| compound | space group | case | method | remark | theoretical direct gap E<sub>g</sub>,dir [eV] | experiment |
|---|---|---|---|---|---|---|
| NaAlAsI | Fmmm | - | DFT (PBE) | - | 1.347 | - |
| CaH2O2 | P-3m1 | sheet, 4 layers | vdW-DF-cx | - | 4.070 | - |
| stishovite (silica) | - | - | HSE06@PBE | - | 7.694 | optical gap 8.75 eV (single crystal, 290 K, optical absorption threshold) |
| Pt<sub>2</sub>TiS<sub>2</sub>Se<sub>4</sub> | Cm, monoclinic | two-dimensional structure, layer count 2 | r²SCAN+D3(BJ) | - | 0.642 | - |
| ordered Mg<sub>0.25</sub>Hg<sub>0.25</sub>Zn<sub>0.5</sub>S | P3m1, trigonal | - | DFT (PBEsol) | - | 0.966 | - |
| ordered Al<sub>0.5</sub>Ga<sub>0.5</sub>As | Cm, monoclinic | - | HSE06@PBE | - | 1.732 | - |
| SnPbS<sub>2</sub> | Amm2, orthorhombic | two-dimensional structure, layer count 2 | rVV10 | doubtful | 0.828 | - |
| ZrMgLi<sub>2</sub>O<sub>4</sub> | I-4m2, tetragonal | (100) surface plane, 10.5 Å thick | r²SCAN+D3(BJ)-ATM | - | 3.646 | - |
| ordered InTe<sub>0.5</sub>Se<sub>0.25</sub>S<sub>0.25</sub> | Pm, monoclinic | two-dimensional structure, layer count 2 | PBE+D3(BJ) | - | 1.021 | - |
| rhombohedral antimony triiodide | - | - | HSE06@PBE | - | 2.641 | band gap 2.3 eV |
| AlBNP | P3m1, trigonal | - | HSE06@PBE | - | 2.128 | - |
| ordered W<sub>0.5</sub>Mo<sub>0.5</sub>Te<sub>2</sub> | Pmma, orthorhombic | two-dimensional structure, layer count 2 | LDA (VWN) | - | 1.003 | - |
| ordered CdSe<sub>0.5</sub>Te<sub>0.5</sub> | P3m1, trigonal | - | hybrid DFT (HSE06) | - | 0.991 | - |
| tetragonal BiOCl | P4/nmm | sheet, 2 layers | r²SCAN+D4 | - | 3.627 | bulk BiOCl (P4/nmm): smallest direct gap 3.5 eV (298 K, optical absorption) |
| hexagonal lithium phosphide | P6<sub>3</sub>/mmc, hexagonal | (11-20) surface plane, 8.5 Å thick | HSE06@PBE | - | 1.585 | - |
| ZrSSe | P3m1, trigonal | two-dimensional structure, layer count 4 | HSE06@PBE | - | 2.204 | - |